{"compound": "BaGeTe2", "space_group": "R-3m, no. 166", "method": "r²SCAN", "electron band mass [m0]": 0.23}
{"compound": "Ga4Sc3Si2", "space_group": "P-62m, no. 189", "method": "r²SCAN", "ΔH_f [eV atom⁻¹]": -0.6}
{"compound": "Cd4TaNbN6", "space_group": "C2", "method": "LDA", "mean atomic volume [Å3/atom]": 14}
{"compound": "MnFe2Ru", "space_group": "I4/mmm", "method": "MACE-MPA-0 (machine-learned potential)", "B_0 [GPa]": 146}
{"compound": "AlBN2", "space_group": "Cm, no. 8", "method": "MN15", "calculated minimum direct band gap [eV]": 6.400}
{"compound": "Hf4AuZn", "space_group": "Cmmm", "method": "MACE-MPA-0 (machine-learned potential)", "mean atomic volume [Å3/atom]": 20}
{"compound": "SnBa3O4", "space_group": "I4/mmm, no. 139", "method": "AM05", "density of states within about 0.2 eV of the Fermi energy [states/eV per atom]": 0.263}
{"compound": "Sn7ZrO16", "space_group": "P1, no. 1", "method": "MACE-MPA-0 (machine-learned potential)", "ΔH_f [eV atom⁻¹]": -1.9}
{"compound": "CoB", "space_group": "Cmcm, no. 63", "method": "r²SCAN", "mean atomic volume [Å3/atom]": 8, "measured": "CoB (Pnma): volume = 7.86 Å³/atom (diffraction)"}
{"compound": "TiZrS6", "space_group": "Pm, no. 6", "system": "[010]–[001] shear strain: +5.4%", "method": "rVV10", "remark": "without LO-TO splitting", "maximum zone-center phonon frequency (no LO-TO splitting) [cm⁻¹]": 533}
{"compound": "Nb3SeTe8", "space_group": "C2/m, no. 12", "method": "r2SCAN+D3(BJ)", "shortest Te–neighbor distance in the first coordination shell [Å]": 2.738, "longest Te–X distance (X = first-shell neighbor) [Å]": 2.965}
{"compound": "OsSc2Mg3", "space_group": "P4/mmm, no. 123", "method": "r2SCAN-L", "mean atomic volume [Å3/atom]": 21}
{"compound": "Si2Al", "space_group": "P4/mmm, no. 123", "method": "AM05", "density of states within about 0.2 eV of the Fermi energy [states/eV per atom]": 0.387, "mean Fermi speed [10⁵ m/s]": 10.21}
{"compound": "cubic CdS", "space_group": "F-43m, no. 216", "method": "GGA-PBEsol", "mean atomic volume [Å3/atom]": 25, "measured": "volume = 24.81 Å³/atom (diffraction)"}
{"compound": "SnIrF6", "space_group": "R-3", "method": "SevenNet-l3i5 (machine-learned potential)", "mean atomic volume [Å3/atom]": 17}
{"compound": "V2HfO", "space_group": "Cmmm, no. 65", "method": "GGA-PBEsol", "net spin moment [μB per atom]": 0.1}
{"compound": "Zr5Cr", "space_group": "Cmmm", "method": "PBEsol+SOC", "net spin moment [μB per atom]": 0.3}
{"compound": "VMgAsO2F8", "space_group": "Cm, no. 8", "method": "HSE06+D3(BJ)", "calculated band gap E_g [eV]": 4.1}
{"compound": "TbNaO2", "space_group": "I41/amd, no. 141", "system": "+1% biaxial strain in (001), no Poisson relaxation", "method": "PBEsol+U", "net spin moment [μB per atom]": 1.5}
{"compound": "delafossite AlCuO2", "space_group": "R-3m, no. 166", "method": "CAM-B3LYP", "calculated minimum direct band gap [eV]": 7.186}
{"compound": "SnLaRbBr6", "space_group": "P312, no. 149", "system": "ε_biax = +2% in the (11-20) plane", "method": "optB86b-vdW", "calculated minimum direct band gap [eV]": 3.083}
{"compound": "CaSr", "space_group": "R-3m, no. 166", "method": "r²SCAN", "phonon contribution to the basal-plane electrical resistivity at room temperature [μΩ cm]": 14.70, "phonon contribution to the c-axis resistivity at room temperature [μΩ cm]": 14.54, "electron-phonon coupling constant λ": 0.190, "electron mean free path λ (300 K) [nm]": 11.24}
{"compound": "MgCaLi2Br4Cl2", "space_group": "P1, no. 1", "system": "+2% [010] uniaxial strain, lateral dimensions fixed", "method": "r²SCAN", "calculated band gap E_g [eV]": 5.3}
{"compound": "Mn3MgSeTe3", "space_group": "C2, no. 5", "method": "GGA-PBEsol", "mean atomic volume [Å3/atom]": 28}